Simulation summary

1. ZnHfN2 in R-3m: revTPSS volume 11.0 Å³ per atom
2. BaSr2O3 in Cmcm: mBEEF volume 18.4 Å³ per atom
3. Sn4SiGe5 in Imm2, (010) in-plane biaxial strain of -2%: MACE-MPA-0 (machine-learned potential) volume 26.8 Å³ per atom
4. barium nickel trioxide in P63mc, [11-20] axis strained uniaxially by +1.5%: PET-OMat-S (machine-learned potential) volume 13.7 Å³ per atom [observed: unstrained BaNiO3 (P63mc): volume 13.20 Å³/atom (diffraction)]
5. zinc tin trioxide in Amm2: PBE0+SOC volume 16.7 Å³ per atom
6. Pb2Cd2S3Te in Cm, [010] axis strained uniaxially by +0.8%: HSE06 volume 26.3 Å³ per atom
7. GaIn4As5 in Cm: r2SCAN volume 27.3 Å³ per atom
8. Zr2P2O in C2/m, (100) in-plane biaxial strain of -3%: HSE06 volume 18.0 Å³ per atom
9. Cd4Co in I4/m, (001) in-plane biaxial strain of +1.5%: HSEsol volume 18.3 Å³ per atom
10. dimagnesium silicate in Cmc21, pressurized to 5 GPa: BLYP volume 8.9 Å³ per atom [observed: Mg2SiO4 (Pnma) at ambient pressure: volume 10.36 Å³/atom (295 K, diffraction)]
11. BCl in P42/nmc, pressurized to 1 GPa: HSE06+D3 volume 21.0 Å³ per atom [observed: BCl (P42/nmc) at ambient pressure: volume 22.29 Å³/atom (diffraction)]
12. strontium monoaluminate in P6322: PBEsol volume 13.9 Å³ per atom [observed: SrAl2O4 (P21): volume 13.71 Å³/atom (diffraction)]
13. KRb3Sr4Bi4 in I4mm: PBEsol volume 45.9 Å³ per atom
14. Lu2Hf2O5Se2 in I4/mmm: r2SCAN volume 16.8 Å³ per atom
15. CsRb3Br3I in Amm2: PBEsol volume 43.9 Å³ per atom
16. B8 barium monoxide: r2SCAN volume 20.5 Å³ per atom
17. WTaNbAl9 in Fmm2: GAM volume 15.2 Å³ per atom
18. YPd2Ga in Fm-3m: r2SCAN volume 17.8 Å³ per atom
19. MgPdZn in Amm2: r2SCAN volume 15.3 Å³ per atom
20. MgTiPtCu in F-43m: PET-OMat-S (machine-learned potential) volume 15.3 Å³ per atom
21. AgAuSn8 in C222, (100) in-plane biaxial strain of +1%: r2SCAN+SOC volume 25.9 Å³ per atom
22. tetragonal lanthanum orthovanadate, pressurized to 1.5 GPa: r2SCAN volume 15.0 Å³ per atom [observed: LaVO4 (P21/c) at ambient pressure: volume 13.91 Å³/atom (diffraction)]
23. In2AlNSb2 in P3m1: PBEsol volume 25.5 Å³ per atom
24. wurtz-stannite Cu2CdSiS4: AM05 volume 19.0 Å³ per atom [observed: volume 19.24 Å³/atom (diffraction)]